Computed values

Formula	Symmetry	Case	observed	Functional	Remark	Result
NiAs-type MoN	P63/mmc	-	MoN (P63mc): volume = 10.01 Å³/atom (diffraction)	PET-MAD-S 1.6 (machine-learned potential)	-	mean atomic volume 10 A^3/atom
Cs3TiF7	P4/mbm	biaxial ε_∥ = -2.4%, (001) plane	-	PBE	doubtful	CBM effective mass 8.49 m_e
Ga6Al2TeSe7	P3m1	biaxially strained by +1% in the (10-10) plane, cell otherwise fixed	-	PBE+D3(BJ)	-	hole conductivity effective mass (directional harmonic mean) 0.274 m_e; energy difference ΔE with respect to the unstrained lattice 0.898 meV atom⁻¹; mean in-plane stress (negative in compression) 0.696 GPa
AlB3N4	Pm	[100]–[010] shear strain: +1.8%	-	LDA	-	hole conductivity effective mass (directional harmonic mean) 0.969 m_e
ZrSi3O8	C2/m	-	-	HSE06@PBE	-	theoretical bandgap 5.1 eV
PbTiO2Te	Pmm2	-	-	rev-vdW-DF2	-	mean atomic volume 21 A^3/atom
CuFeBr4	Cmmm	-	-	PBEsol	-	mean atomic volume 24 A^3/atom
Heusler Ru2TiSn	-	-	-	PBEsol	-	volumetric mass density 10.16 g cm⁻³; average nearest-neighbor distance 2.694 Å; a-axis length 6.222 Å; ⟨d_NN⟩ (Ti site, 8-fold coordination) 2.694 Å
Sn2GeSiO8	Cmmm	-	-	LDA	-	CBM effective mass 0.23 m_e
PdNi3Ge4	Pm	-	-	PBEsol	-	electronic DOS in a window of about ±0.2 eV centered on the Fermi energy 0.297 states/eV per atom
BN	-	free-standing 2D crystal, +2.25% in-plane biaxial strain	-	MACE-MPA-0 (machine-learned potential)	-	energy difference ΔE with respect to the unstrained lattice 21.56 meV atom⁻¹; mean in-plane 2D stress (positive = tensile) 5.370 N/m
CoPtPd2Si4	Pm	[001] axis strained uniaxially by -0.75%	-	MACE-MPA-0 (machine-learned potential)	-	mean atomic volume 14 A^3/atom
Ga7As6Sb	I-4m2	-	-	PET-OMat-S (machine-learned potential)	-	Voigt–Reuss–Hill shear modulus 35.87 GPa; VRH-averaged elastic modulus E 88.84 GPa; single-crystal elastic constant C11 110.3 GPa; single-crystal elastic constant C12 19.91 GPa; single-crystal elastic constant C13 39.75 GPa; single-crystal elastic constant C33 89.52 GPa
InAl5N6	Cm	-1.2% biaxial strain in the (100) plane	-	PBEsol	-	energy difference ΔE with respect to the unstrained lattice 3.613 meV atom⁻¹; mean in-plane stress (negative in compression) -4.220 GPa
AgCuPdSn	Pmm2	-	-	PBEsol	-	E_f -0.2 eV atom⁻¹
La2Mn2O3Se2	I4/mmm	nonmagnetic calculation	La2Mn2O3Se2 (tetragonal 2322 layered oxyselenide, I4/mmm): a = 4.133, c = 18.822 Å (300 K, powder diffraction)	PBE	-	a-axis length 3.983 Å; c 18.04 Å; volumetric mass density 6.890 g cm⁻³; average nearest-neighbor distance 2.279 Å